DFT results

With PET-OMat-S (machine-learned potential), we obtain for RuCo (space group P3m1) a volume of 12 Å³/atom. With PET-OMAD-S (machine-learned potential), we obtain for PtCu5 (space group Cmmm, no. 65) (uniaxially strained by +2% along [001]) a volume of 12 Å³/atom. Calculations on Ga3As2Sb (space group Cm) with r2SCAN yield a volume of 25 Å³/atom. Calculations on Cu2H2OS (space group Pm, no. 6) ((001) biaxial strain, ε = +1.6%) with PBE yield a volume of 12 Å³/atom. With PET-OMAD-S (machine-learned potential), we obtain for Ta4AlSiC2 (space group Pm) (at 20 GPa) a volume of 13 Å³/atom. With PET-OMat-S (machine-learned potential), we obtain for HfC (hafnium(IV) carbide) (space group P3m1, no. 156) a volume of 16 Å³/atom. With MACE-MPA-0 (machine-learned potential), we obtain for Sb5Al2P2As5 (space group R3m, no. 160) a volume of 31 Å³/atom. With PBE, we obtain for Mg2CdZnO4 (space group P3m1, no. 156) (under 6 GPa) a volume of 13 Å³/atom. Calculations on Hf2GeSiTe2 (space group P-4m2, no. 115) with PBEsol yield a volume of 21 Å³/atom. With PBE, we obtain for Ga6N5P (space group Cm, no. 8) ((001) biaxial strain, ε = +1%) a volume of 13 Å³/atom. With PBEsol, we obtain for InGa2Sb3 (space group Cm) (Cm order with 50% unlike pairs) a volume of 31 Å³/atom. With PBEsol, we obtain for MnNbO4 (space group Cmmm) (remark: not the ground state) a volume of 11 Å³/atom. Calculations on Ca3Pb3Nb4S16 (space group C2/m, no. 12) with PET-OMAD-S (machine-learned potential) yield a volume of 26 Å³/atom. With PBE, we obtain for ordered Ga0.5Al0.5N (space group Pmn2_1, no. 31) (uniaxially strained by +1.2% along [100]) a volume of 11 Å³/atom. Calculations on Ca2CdSnF8 (space group P4mm, no. 99) with PBE+D3(BJ) yield a volume of 15 Å³/atom. With PBE, we obtain for HgCd3S2Se2 (space group P3m1, no. 156) ((0001) biaxial strain, ε = +3%) a volume of 29 Å³/atom. With rev-vdW-DF2, we obtain for Ru3Pt2Ni3 (space group P4mm, no. 99) a volume of 13 Å³/atom. With PET-OMat-S (machine-learned potential), we obtain for LaRu3Si2 (space group P6/mmm, no. 191) ((10-10) biaxial strain, ε = -1%) a volume of 17 Å³/atom. When unstrained LaRu3Si2 (P63/m) is measured, the volume is 16.55 Å³/atom (diffraction). With MACE-MPA-0 (machine-learned potential), we obtain for Ti2MoCo (space group P4/mmm, no. 123) a volume of 14 Å³/atom. Calculations on CsKPb2Br6 (space group P4/mmm, no. 123) with PET-OMAD-S (machine-learned potential) yield a volume of 40 Å³/atom. Calculations on ordered GaSb0.25As0.75 (space group P3m1, no. 156) with RPBE+D3 yield a volume of 25 Å³/atom. With MACE-MPA-0 (machine-learned potential), we obtain for SrCaPbTiO6 (space group I-4, no. 82) a volume of 13 Å³/atom. Calculations on Pd2Ni2SiGe3 (space group Pm, no. 6) with PBEsol yield a volume of 14 Å³/atom. With PBE+U, we obtain for V3GeO8 (space group C2) a volume of 10 Å³/atom.